Computed values

| Crystal | Symmetry | Case | experimental value | Functional | E$_{form}$ [eV per atom] |
|---|---|---|---|---|---|
| LiCuH$_2$ | #166 | - | - | DFT (r2SCAN) | -0.1 |
| BaLa$_2$NbN$_4$F | #140 | - | - | DFT (r2SCAN) | -1.9 |
| TiSiSe | #129 | - | - | DFT (r2SCAN) | -0.9 |
| lithia | #141 | - | Li2O (Fm-3m): formation enthalpy = -598 kJ/mol (298 K, Kubaschewski thermochemical tables) | DFT (r2SCAN) | -1.9 |
| KHg$_4$ | #139 | no spin | KHg4 (phase not stated): formation enthalpy = -90 kJ/mol, or -0.187 eV/atom | DFT (r2SCAN) | -0.2 |
| iron(III) oxybromide | #59 | - | - | r2SCAN+U | -1.2 |
| Na$_2$BeSi$_5$ | #122 | - | - | DFT (r2SCAN) | 0.0 |
| DyScSb$_2$ | #166 | - | - | r2SCAN+rVV10 | -1.2 |
| CsScSe$_2$ | #166 | - | - | r2SCAN+rVV10 | -1.9 |
| NaAgCd$_2$B$_2$S$_6$ | #1 | - | - | r2SCAN+rVV10 | -0.7 |
| Heusler Cu$_2$ZrIn | - | - | - | r2SCAN+rVV10 | -0.3 |
| ZrRuOsSi | #129 | - | - | DFT (r2SCAN) | -0.6 |
| ScHf$_2$Ti$_3$CuTe$_2$ | #38 | - | - | r2SCAN+rVV10 | -0.5 |
| Ca$_3$SnTe$_2$Br$_4$ | #160 | - | - | HSE06+D3 | -1.8 |
| LiHf$_3$S$_6$ | #164 | - | - | r2SCAN+rVV10 | -1.8 |
| CaCu$_2$Ga$_8$ | #139 | - | - | DFT (r2SCAN) | -0.2 |
| ZnIn$_2$Ga$_2$O$_7$ | #186 | - | - | DFT (r2SCAN) | -1.9 |
| MgIr$_2$Sn$_2$ | #164 | - | - | DFT (r2SCAN) | -0.3 |
| V3SiB4 | Pmmm | - | - | DFT (PBEsol) | -0.7 |
| MgIn$_3$SnP$_5$ | #1 | - | - | r2SCAN+rVV10 | -0.4 |
| Sn$_3$GeSe$_4$ | #6 | - | - | r2SCAN+rVV10 | -0.4 |
| Sc3ZnAl7Ge | Cmcm | - | - | DFT (r2SCAN) | -0.5 |
| L21 Fe$_2$HfSi | - | - | - | DFT (r2SCAN) | -0.3 |
| lanthanum monotelluride | #187 | - | LaTe (Fm-3m): formation enthalpy = -279.2 kJ/mol, or -1.447 eV/atom (298 K, Knudsen effusion mass spectrometry) | DFT (PBEsol) | -1.5 |
| Hf2Nb2In | P4/nmm | - | - | DFT (PBEsol) | -0.1 |
| Sr$_{21}$La$_6$O$_{26}$ | #160 | - | - | DFT (r2SCAN) | -2.9 |
| CuGa$_2$F$_7$ | #15 | - | - | r2SCAN+D4 | -2.5 |
| Pt5TeSe3 | P3m1 | - | - | vdW-DF3-opt2 | -0.2 |
| LiAlGeSi$_6$As$_2$ | #11 | - | - | DFT (r2SCAN) | -0.2 |
| Mg$_4$Ni$_6$Ge$_2$AsO$_{16}$ | #160 | - | - | r2SCAN+U | -1.9 |
| Sr$_2$Mn$_2$BiSbH$_2$ | #99 | - | - | hybrid DFT (HSE06) | -0.7 |
| RuRh$_3$Be$_{16}$Al$_4$ | #6 | - | - | DFT (r2SCAN) | -0.5 |